{"compound": "ordered Mg₂Sn₀.₅Si₀.₅O₄", "space_group": "P2/m", "system": "at 3 GPa", "method": "PBE", "cell volume per atom [A^3/atom]": 10.1}
{"compound": "ordered Mg₀.₄Zn₀.₆O", "space_group": "R3̄m", "system": "at 6 GPa", "method": "SevenNet-0 (machine-learned potential)", "cell volume per atom [A^3/atom]": 9.6}
{"compound": "SiC", "space_group": "Iba2", "method": "GFN1-xTB (tight binding)", "cell volume per atom [A^3/atom]": 10.8, "measured": "SiC (R3m): volume 10.35 Å³/atom (diffraction)"}
{"compound": "CuCaS₂", "space_group": "P4/mmm", "method": "PBEsol", "cell volume per atom [A^3/atom]": 19.2}
{"compound": "ordered Ba₀.₅Ca₀.₅CrO₃", "space_group": "P4/mmm", "system": "-2% biaxial strain in the (001) plane", "method": "PBEsol", "remark": "not the ground state", "cell volume per atom [A^3/atom]": 10.9}
{"compound": "VSiCSn", "space_group": "Pmm2", "method": "PBEsol", "remark": "not the ground state; doubtful", "cell volume per atom [A^3/atom]": 15.7}
{"compound": "Ga₂Cu₉Au", "space_group": "P3m1", "system": "+1.6% biaxial strain in the (0001) plane", "method": "PBE", "cell volume per atom [A^3/atom]": 13.7}
{"compound": "CdS", "space_group": "P6₃/mmc", "method": "PET-MAD-S 1.6 (machine-learned potential)", "cell volume per atom [A^3/atom]": 20.5, "measured": "CdS (F-43m): volume 24.81 Å³/atom (diffraction)"}
{"compound": "ZrI₄", "space_group": "P4̄3m", "method": "rev-vdW-DF2", "cell volume per atom [A^3/atom]": 46.4}
{"compound": "Hf2VCN2", "space_group": "P-3m1", "method": "PBE", "remark": "doubtful", "cell volume per atom [A^3/atom]": 11.0}
{"compound": "ordered In₁.₅Al₀.₅O₃", "space_group": "R3̄", "system": "R3 order with 12% unlike pairs", "method": "PBE", "cell volume per atom [A^3/atom]": 12.1}
{"compound": "ordered PbS₀.₅Se₀.₅", "space_group": "P4/nmm", "system": "-1.5% biaxial strain in the (001) plane", "method": "PET-MAD-S 1.6 (machine-learned potential)", "cell volume per atom [A^3/atom]": 27.4}
{"compound": "ordered Y₃Sc₀.₅Al₀.₅N₄", "space_group": "C2/m", "method": "LDA", "cell volume per atom [A^3/atom]": 12.9}
{"compound": "Co₅La", "space_group": "Cccm", "system": "-2.4% uniaxial strain along [010]", "method": "LDA", "cell volume per atom [A^3/atom]": 13.1, "measured": "unstrained Co5La (P6/mmm): volume 14.96 Å³/atom (diffraction)"}
{"compound": "Al₂BiLaO₆", "space_group": "Fm3̄m", "method": "RPBE", "cell volume per atom [A^3/atom]": 11.3}
{"compound": "Fe₁₇Ho₂C₃", "space_group": "R3̄m", "method": "PBE", "cell volume per atom [A^3/atom]": 12.1}
{"compound": "ordered Y₃Sc₀.₅In₀.₅N₄", "space_group": "P2/m", "system": "+1% biaxial strain in the (001) plane", "method": "PET-OMat-S (machine-learned potential)", "cell volume per atom [A^3/atom]": 14.3}
{"compound": "ReMo₃S₈", "space_group": "P6̄m2", "system": "at 1.5 GPa", "method": "PBE+D3(BJ)", "cell volume per atom [A^3/atom]": 16.7}
{"compound": "Al5P3As2", "space_group": "R3m", "method": "GFN1-xTB (tight binding)", "cell volume per atom [A^3/atom]": 21.5}
{"compound": "K2PbCdCl6", "space_group": "P4/mmm", "method": "SevenNet-l3i5 (machine-learned potential)", "cell volume per atom [A^3/atom]": 33.1}
{"compound": "calomel (HgCl)", "system": "+1% biaxial strain in the (100) plane", "method": "LDA", "cell volume per atom [A^3/atom]": 25.1, "measured": "unstrained HgCl (I4/mmm): volume 27.35 Å³/atom (diffraction)"}
{"compound": "ReFeO₃F₂", "space_group": "Cmcm", "method": "PBE+U", "cell volume per atom [A^3/atom]": 13.5}
{"compound": "AlCoMoTi", "space_group": "Pmmm", "system": "+1.5% biaxial strain in the (010) plane", "method": "PBE", "cell volume per atom [A^3/atom]": 14.3}
{"compound": "ordered Sn₀.₂₅Ge₀.₂₅Si₀.₅O₂", "space_group": "P2/m", "system": "+0.75% biaxial strain in the (001) plane", "method": "PBEsol", "cell volume per atom [A^3/atom]": 9.4}